Task: estimate the PBE result for YNbO4 (P21) (remark: doubtful: it includes the strain energy of another functional's geometry).
Answer: formation energy per atom -3.06 eV/atom

Q: What does PET-OMAD-S (machine-learned potential) give for the (11-20) surface of PtCuAl4 (R-3m) (4.1 Å film)?
A: The specific surface energy is 1.43 J/m².

Q: What does PBE give for ordered Mg0.5Zn0.5O (100) (Pmn21) (9.9-Å-thick slab)?
A: The valence band maximum below the vacuum level is 5.76 eV.

Task: estimate the MACE-MPA-0 (machine-learned potential) result for rutile VO2 (P42/mnm) (remark: doubtful: it relaxed to a cell whose proportions differ from the given one's by over 8%).
Answer: V/N 10.3 Å3/atom
Experimentally, it has a volume of 9.77 Å³/atom (diffraction).